Q: What does DFT-r2SCAN give for NaBaLuF$_{6}$ (P312)?
A: The low-frequency dielectric constant is 7.9.

Q: What does DFT-HSE06 give for rhombohedral silver bismuth selenide?
A: The net magnetization is 0.00 μB/atom.

Task: estimate the a calculation of effective masses (r2SCAN on HSE06's structure, without spin-orbit coupling) result for ordered Ag$_{2}$Se$_{0.5}$S$_{0.5}$ (P2$_{1}$/m).
Answer: average hole effective mass 0.62 m₀, electron effective mass for density of states calculations 0.60 m₀, electron effective mass in the lightest direction 0.34 m₀, largest principal value of the conduction-band effective mass tensor 0.58 m₀, energy of the next band above the CBM at the same k-point, relative to the CBM 0.59 eV and hole density-of-states effective mass 0.79 m₀

Q: What does DFT-r2SCAN give for lithium cyanate (R3m)?
A: The highest zone-centre vibrational wavenumber excluding the longitudinal-optical (LO) shift is 2288 1/cm, the frequency of the most intense Raman mode in the 120–400 cm⁻¹ range is 253 1/cm, the scattering efficiency S of the strongest band at Raman shifts from 120 to 400 cm⁻¹ is 2.1 10⁻⁹ per cm and steradian, the total Raman dS/dΩ (non-LO modes, 120–400 cm⁻¹) is 3.0 10⁻⁹ per cm and steradian and the fraction of the full spectrum's integrated Raman intensity due to the strongest line from 120 to 400 cm⁻¹ is 0.0 %.

As measured, YSe (Fm-3m) has a superconducting temperature of 2.5 K (NaCl type).
Task: estimate the isotropic Eliashberg theory in PBEsol result for rock-salt yttrium monoselenide.
Answer: isotropic Eliashberg T$_{c}$ 3.9 K

Measurements on MgGa2S4 (C2/c) find a volume of 20.81 Å³/atom (diffraction).
Task: estimate the DFT-r2SCAN result for magnesium thiogallate (I-4).
Answer: atomic volume 22.2 A^3/atom

Q: What does DFT-r2SCAN give for Ca3Au3BiAs2 (P-62m)?
A: The calculated density is 8.65 g/cc, the energy relative to competing phases is 64 meV/atom, the E$_{coh}$ is 3.60 eV/atom and the electronic DOS g(E$_{F}$) is 0.18 per eV per atom.

Q: What does r2SCAN+rVV10 give for KNa2Bi3 (P4/mmm)?
A: The calculated density is 6.70 g/cc, the energy relative to competing phases is 18 meV/atom, the E$_{coh}$ is 2.20 eV/atom and the electronic DOS g(E$_{F}$) is 0.32 per eV per atom.

Q: What does DFT-r2SCAN give for Zr$_{2}$SnO$_{5}$ (P2$_{1}$/c)?
A: The ΔE$_{f}$ is -3.09 eV/atom.

Task: estimate the r2SCAN+rVV10 result for LiPtSb (F-43m).
Answer: atomic volume 19.0 A^3/atom

Q: What does r2SCAN+D4 give for GaGe$_{2}$As (R3m)?
A: The calculated density is 5.32 g/cc and the energy relative to competing phases is 40 meV/atom.

Task: estimate the DFT-r2SCAN result for Yb2ThS4 (I-42d).
Answer: ΔE$_{f}$ -2.35 eV/atom

Task: estimate the DFT-r2SCAN result for Na4WMo3O14 (P21).
Answer: net magnetization 0.00 μB/atom

Q: What does DFT-r2SCAN give for LiRuCuSi (R-3m)?
A: The calculated energy gap is 0.00 eV.

Task: estimate the DFT-r2SCAN result for ordered K$_{0.4}$Na$_{0.6}$AuH$_{3}$ (I4/mmm).
Answer: ΔE$_{f}$ -0.18 eV/atom

Q: What does DFT-r2SCAN give for BaZn2P2 (P-3m1)?
A: The calculated direct band gap is 1.11 eV.